Calculated properties

B6PBi3Sb2 (P3m1, trigonal), +0.8% uniaxial strain along [1-100]
functional: HSE
theoretical band gap: 0.50 eV

ScInTeS5 (P1, triclinic)
functional: r²SCAN
theoretical band gap: 1.82 eV

PdNiGe2 (P21/m, monoclinic), -3.6% uniaxial strain along [001]
functional: HSE
theoretical band gap: 0.00 eV

cubic SrVO3 (Pm-3m, cubic)
functional: r²SCAN
theoretical band gap: 0.00 eV

ZrSe3 (Cmcm, orthorhombic), on the lattice of TiSe3
functional: HSE06+D3(BJ)
theoretical band gap: 0.00 eV
lab value: unstrained ZrSe3 (ZrSe3 type, P21/m): optical gap = 1.25 eV

Sc3Ag3Te2Se4 (C2/m, monoclinic), +1.12% shear strain between [001] and [010]
functional: r²SCAN
theoretical band gap: 0.76 eV

Sn2C3 (Imma)
functional: HSE06+D3(BJ)
remark: doubtful: it relaxed to a cell whose proportions differ from the given one's by over 8%
theoretical band gap: 0.00 eV

ScI3 (P63/m), started as P63/m
functional: rVV10
theoretical band gap: 1.51 eV

Mo2TiSe6 (C2/m, monoclinic)
functional: r²SCAN+rVV10
theoretical band gap: 0.00 eV

P (Pa-3, cubic)
functional: HSE06+D3(BJ)
theoretical band gap: 2.43 eV
lab value: P (black phosphorus (orthorhombic), Cmce): band gap = 0.33 eV (4.4 K, scanning tunneling spectroscopy)

γ''-NbNi3
functional: PBEsol+SOC
theoretical band gap: 0.00 eV

MgTiO3 (P4mm, tetragonal)
functional: PBE0
theoretical band gap: 5.44 eV
lab value: MgTiO3 (R-3): band gap = 3.7 eV (298 K)

Cs2InBiI6 (R3)
functional: HSE
theoretical band gap: 0.79 eV

Ta7NbAu4 (I4mm, tetragonal)
functional: GGA-PBEsol
theoretical band gap: 0.00 eV

Pb2ScBiO6 (R-3, rhombohedral), +1.5% uniaxial strain along [0001], other dimensions held
functional: LDA
theoretical band gap: 1.37 eV

ScTe (P63/mmc, hexagonal), +0.75% biaxial strain in the (10-10) plane
functional: optB88-vdW
theoretical band gap: 0.00 eV

C16H6S6 (C2/c, monoclinic), at 3 GPa
functional: DD-r²SCANH
theoretical band gap: 2.13 eV

Ca2PbI6 (P-31m)
functional: rev-vdW-DF2
theoretical band gap: 3.23 eV

SnAu2Cl8 (P-1, triclinic)
functional: HSE06+D3(BJ)
theoretical band gap: 1.31 eV

NaCrSe2 (P-3m1, trigonal)
functional: HSE
theoretical band gap: 1.42 eV

CuAuInAlTe4 (I-4), +1.6% biaxial strain in the (110) plane
functional: HSE
theoretical band gap: 0.65 eV

LaCe2Sn3Bi6 (C2/m, monoclinic), +3% uniaxial strain along [010], other dimensions held
functional: HISS
theoretical band gap: 0.00 eV

Ni6TeSe7 (Cm, monoclinic), on the lattice of Pd6TeSe7
functional: HSE
theoretical band gap: 0.00 eV

TiCu5 (F-43m, cubic), +1.5% uniaxial strain along [110], other dimensions held
functional: r²SCAN+D3(BJ)
theoretical band gap: 0.00 eV